First-principles data

* Na5HBr3F (Cm): r²SCAN (remark: doubtful) directionally averaged hole effective mass (harmonic mean) 4.190 m_0
* orthorhombic Al<sub>2</sub>In<sub>2</sub>As<sub>3</sub>Sb (Amm2): mBEEF (remark: doubtful: it includes the strain energy of another functional's geometry) heat of formation -0.40 eV atom⁻¹
* monoclinic Mg<sub>2</sub>YSi<sub>2</sub> (C2/m): LDA+SOC N(E) within ~0.2 eV of E<sub>F</sub> 0.402 states/eV per atom
* orthorhombic Cd<sub>3</sub>Se<sub>2</sub>Te (C222): LC-ωPBE theoretical minimum direct band gap 5.732 eV
* tetragonal HfOS (P4/nmm): r²SCAN volume per atom 13.3 Å³/atom
* monoclinic SiO<sub>2</sub> (C2), [100] axis strained uniaxially by -1.5%: r²SCAN longest O–X distance (X = first-shell neighbor) 1.635 Å, ⟨ε<sub>⊥</sub>⟩ 0.505 %
* InTe (R-3m), -1.6% biaxial strain in the (0001) plane: r2SCAN+D3(BJ) lattice constant a 4.255 Å, c-axis lattice parameter 27.04 Å, ρ 5.697 g/cm3, average nearest-neighbor distance ⟨d<sub>NN</sub>⟩ 2.804 Å, minimum distance from Te to its nearest neighbors 2.834 Å, longest Te–X distance (X = first-shell neighbor) 2.834 Å; vs experiment: unstrained InTe (tetragonal, I4/mcm): density = 6.29 g/cm³
* Bi2OSe2 (C2/m): HSE06+D3(BJ) volume per atom 23.6 Å³/atom
* CsVOBrCl3 (P1): r2SCAN+D3(BJ) (remark: doubtful) average high-frequency dielectric constant 3.268, isotropically averaged refractive index n(λ → ∞) 1.808
* zircon-type VLuO<sub>4</sub> (I4<sub>1</sub>/amd), (001) plane strained biaxially by +1.6%: r2SCAN+rVV10 volume per atom 12.9 Å³/atom; vs experiment: unstrained VLuO4 (I41/amd): volume = 12.80 Å³/atom (298 K, diffraction)
* rock-salt MgSe: r²SCAN volume per atom 20.4 Å³/atom
* Pd5Ge2Si3 (P4/mmm), on the lattice of Ru5Ge2Si3: r²SCAN average nearest-neighbor distance ⟨d<sub>NN</sub>⟩ 2.526 Å, avg. 1NN shell distance (Pd site) 2.712 Å